First-principles data

Sr2HfZrO6 [No. 25] by PBE -> theoretical direct band gap 3.894 eV
LaLuO3 [P3m1], -0.8% biaxial strain in the (0001) plane by HSE06 -> theoretical direct band gap 6.034 eV; vs experimental value: unstrained LaLuO3 (perovskite, Pnma): optical gap = 5.6 eV
Li2TiMoO6 [No. 148] by PBEsol+U -> theoretical direct band gap 1.972 eV
SnGeO4 [No. 30], +1.5% isotropic strain within the (001) plane by PBE0@PBE -> theoretical direct band gap 3.614 eV
ScCdInO4 [No. 74], +1.5% [100] uniaxial strain by r2SCAN -> theoretical direct band gap 2.368 eV
Rb5PI2 [No. 123] by PBE0@PBE -> theoretical direct band gap 1.984 eV
gallium(II) sulfide, isolated sheet, at the lattice parameters of GaSe by HSE06 -> theoretical direct band gap 2.317 eV
AsAl2BN4 [No. 8], at a pressure of 6 GPa by PBE0@PBE -> theoretical direct band gap 3.623 eV
SnSiO4 [No. 150] by PBE0 -> theoretical direct band gap 4.929 eV
CuPt-ordered GaAlAs2 [R3m], at 0.5 GPa by PBE -> theoretical direct band gap 0.718 eV
lanthanum yttrium oxide [No. 156], +2.25% isotropic strain within the (10-10) plane by GW (G0W0@PBE) -> theoretical direct band gap 6.077 eV
MgZn2O3 [No. 8], -1.2% isotropic strain within the (100) plane by HSE06@PBE -> theoretical direct band gap 3.391 eV; vs experimental value: MgZn2O3 (alloy, P63mc): band gap = 3.99 eV (film, optical transmission)
LiAlO2 [P63/mmc] by GW (G0W0@PBE) -> theoretical direct band gap 6.017 eV
epsilon-iron monosilicide, -0.8% isotropic strain within the (001) plane by GLLB-SC -> theoretical direct band gap 0.375 eV; vs experimental value: unstrained FeSi (cubic FeSi (B20), P213): smallest direct gap = 0.07 eV (single crystal, 7 K, spectroscopic ellipsometry)
InGaPAs [No. 160] by HSE06 -> theoretical direct band gap 0.908 eV
Ag5FCl4 [No. 139] by LAK -> theoretical direct band gap 1.840 eV